DFT results

- PdPtS2 (I4122): r2SCAN formation enthalpy -0.51 eV per atom
- rhombohedral Zr3CN (#161): PBE formation enthalpy -1.06 eV per atom
- monoclinic ordered Sn0.5Ge0.25Si0.25O2 (#12): r2SCAN (remark: doubtful: it includes the strain energy of another functional's geometry) formation enthalpy -2.04 eV per atom
- TiSnSi2O8 (P3): MACE-MPA-0 (machine-learned potential) formation enthalpy -2.61 eV per atom
- tetragonal WTiO4 (#119): r2SCAN (remark: doubtful: it includes the strain energy of another functional's geometry) formation enthalpy -2.56 eV per atom
- monoclinic ordered WSe1.5Te0.5 (#12), 2D form, 1-layer: PET-MAD-S 1.6+D3(BJ) (machine-learned potential) formation enthalpy -0.39 eV per atom
- cubic PbZr3O4F6 (#225): PBEsol formation enthalpy -3.42 eV per atom
- monoclinic ordered Hf0.5Ti0.5SSe (#6), 2D form, 1-layer: PBE+D3(BJ) formation enthalpy -1.27 eV per atom
- paraelectric lithium metaniobate: PBE formation enthalpy -2.59 eV per atom; vs measured: LiNbO3 (rhombohedral, R3c): formation enthalpy = -1342 kJ/mol (powder, 298 K, oxide melt solution calorimetry with thermochemical cycle)
- monoclinic HfZr2SnS8 (#8), 2D form, 1-layer: PET-OMat-S+D3(BJ) (machine-learned potential) formation enthalpy -1.28 eV per atom
- TiSnS4 (C2/m): rev-vdW-DF2 (remark: doubtful: it includes the strain energy of another functional's geometry) formation enthalpy -0.91 eV per atom
- orthorhombic InAl2As2Sb (#44): PBEsol formation enthalpy -0.25 eV per atom